Computed values

With HSE06, we obtain for CdSbO2I [P2_1/m] a calculated smallest direct gap of 2.749 eV, a hole mass (harmonic mean over directions) of 0.729 m_e, a shear modulus (Hill average) of 15.02 GPa, a Young's modulus (Hill average) of 40.99 GPa, a Poisson's ratio (Hill average) of 0.365 and a longitudinal speed of sound in a polycrystal of 3.375 km/s.
Calculations on zinc metagermanate [Amm2] (+1% uniaxial strain along [010]) with GLLB-SC yield a calculated smallest direct gap of 3.405 eV.
Calculations on 1T-tin diselenide (+3% biaxial strain in the (0001) plane, other dimensions held) with evGW0@r2SCAN yield a calculated smallest direct gap of 1.417 eV. In the lab, unstrained SnSe2 (CdI2 type (C6), P-3m1) shows a smallest direct gap of 1.62 eV (direct transition, optical absorption).
With HSE12s+SOC, we obtain for the indium aluminum phosphide In3Al4P7 [R3m] a calculated smallest direct gap of 2.519 eV.
With SCAN, we obtain for GaAl2As2Bi [Cm] (on the lattice of GaAl2As2Sb) a calculated smallest direct gap of 0.633 eV.
Calculations on the silver mercury bismuth fluoride AgHgBiF6 [P3] with evGW@r2SCAN yield a calculated smallest direct gap of 5.542 eV.
Calculations on Cu2SiS3 [Cmc2_1] (+2.25% biaxial strain in the (010) plane) with HISS yield a calculated smallest direct gap of 2.987 eV. In experiments on unstrained Cu2SiS3 (Cc), the band gap is 2.56 eV (powder).
Calculations on ordered Ge0.125Si0.875 [P3m1] with HSE06 yield a calculated smallest direct gap of 1.579 eV.
Calculations on TaSe2H [R3m] (on the lattice of TaS2H) with DSH yield a calculated smallest direct gap of 2.861 eV.
With HSE06, we obtain for the potassium silver thorium sulfide K2Ag2ThS4 [C2/m] (+0.8% uniaxial strain along [100]) a calculated smallest direct gap of 2.436 eV, an energy relative to the unstrained cell of 0.348 meV/atom and a uniaxial stress, positive in tension of 0.544 GPa.
Calculations on Sr4CdHgAs4 [Cm] (-1% biaxial strain in the (001) plane) with DD-RSH-CAM+SOC yield a calculated smallest direct gap of 0.900 eV.
With HSE06+D3, we obtain for In2TeS4 [C2/m] (-1.5% biaxial strain in the (001) plane) a calculated smallest direct gap of 2.078 eV.
Calculations on Bi3Cs3Te2SSe3 [Cm] with HISS yield a calculated smallest direct gap of 1.881 eV, a shear modulus (Hill average) of 15.29 GPa, a Young's modulus (Hill average) of 38.56 GPa, a Poisson's ratio (Hill average) of 0.261, a longitudinal speed of sound in a polycrystal of 2.807 km/s and a transverse speed of sound in a polycrystal of 1.597 km/s.
With HSE06, we obtain for alpha-cristobalite germania [P4_12_12] (+3% biaxial strain in the (110) plane, other dimensions held) a calculated smallest direct gap of 5.449 eV. Measurements on unstrained GeO2 (rutile, P42/mnm) find a band gap of 4.68 eV.
With HSE06, we obtain for strontium carbide [C2/m] (on the lattice of CaC2) a calculated smallest direct gap of 3.511 eV.
With HISS+SOC, we obtain for ordered In0.2Al0.8Sb0.6As0.4 [R3m] (on the lattice of GaAl4Sb3As2) a calculated smallest direct gap of 1.325 eV.
Calculations on TiPt2Se5Te [Cm] (on the lattice of ZrPt2Se5Te) with evGW@r2SCAN yield a calculated smallest direct gap of 1.128 eV.
Calculations on the lithium magnesium titanium selenide Li2MgTiSe4 [I-4] with r2SCAN yield a calculated smallest direct gap of 2.462 eV.
Calculations on LuCuOS [Cmme] with HSE06 yield a calculated smallest direct gap of 2.172 eV and a hole mass (harmonic mean over directions) of 0.481 m_e.
With PBEsol, we obtain for ordered Mg0.4Cd0.6S0.8Se0.2 [Imm2] (on the lattice of Mg2Zn3S4Se) a calculated smallest direct gap of 1.979 eV.
Calculations on ZnBeI3Br [P1] with r2SCAN+D3(BJ) yield a calculated smallest direct gap of 4.064 eV.
Calculations on double perovskite TaLa2NaO6 (-2.4% biaxial strain in the (010) plane, other dimensions held) with HSE12s+SOC yield a calculated smallest direct gap of 6.134 eV, an energy relative to the unstrained cell of 13.13 meV/atom and a mean in-plane stress, positive in tension of -6.836 GPa.
With HSE06, we obtain for ordered AlP0.5As0.25Sb0.25 [Amm2] (+1.5% biaxial strain in the (001) plane) a calculated smallest direct gap of 1.304 eV.
With SOGGA11-X, we obtain for CsKH2I4 [I422] (on the lattice of CsRbH2I4) a calculated smallest direct gap of 5.903 eV.